According to r2SCAN+D3(BJ), rhombohedral Zr3S5Se (R3) has a calculated band gap of 1.1 eV.
According to B3PW91, orthorhombic Sb2Se3 (Pnma) (-2% uniaxial strain along [001]) has a calculated minimum direct band gap of 1.901 eV. In the lab, unstrained Sb2Se3 (orthorhombic, Pnma) shows a smallest direct gap of 1.17 eV (298 K).
At the BLYP level, monoclinic CrAu5 (P2/m) (remark: not the ground state) shows a density of states within about 0.2 eV of the Fermi energy of 0.411 states/eV per atom, an electron spin polarization in an energy window around EF of 4.79 % and a largest atomic spin magnetic moment of 3.640 μB.
At the r2SCAN+D3(BJ)-ATM level, MgHg3SeTe3 (R3m) (+0.8% biaxial strain in the (0001) plane) shows a cell volume per atom of 33 Å^3/atom.
At the WC level, Ta4Pt3 (P6/mmm) shows a density of states within about 0.2 eV of the Fermi energy of 0.572 states/eV per atom.
According to r2SCAN+rVV10, Ni3V2O8 (P-1) has a largest atomic spin magnetic moment of 1.648 μB. In the lab, Ni3V2O8 (Cmce) shows an ordered moment of 2.4 μB (single crystal, for Ni, 0.1 K, single-crystal neutron diffraction).
According to DFT (r2SCAN), hexagonal NiNbP2 (P63/mmc) (on the lattice of NiMoP2) has a density of states within about 0.2 eV of the Fermi energy of 0.375 states/eV per atom.
At the DFT (LDA) level, rhombohedral Sr2Ir3Cu (R-3m) shows a density of states within about 0.2 eV of the Fermi energy of 1.014 states/eV per atom.